Simulation summary

Q: What does MS2 give for perovskite lanthanum indate?
A: The ΔHf is -2.57 eV/atom.

Task: estimate the PET-OMat (a learned potential that was trained on PBE), at its own relaxed structure and not DFT's result for CaCl2-type CaBr2 (Pnnm).
Answer: ΔHf -2.05 eV/atom
In experiments on it, the formation enthalpy is -682.8 kJ/mol.

Task: estimate the SCAN result for alpha-yttrium trialuminide.
Answer: ΔHf -0.46 eV/atom
Measurements on it find a formation enthalpy of -185.6 kJ/mol (Calvet calorimetry).

Task: estimate the RPBE result for AlB2-type chromium diboride.
Answer: ΔHf -0.34 eV/atom
As measured, it has a formation enthalpy of -31 kcal/mol, or -0.448 eV/atom (C32, hexagonal).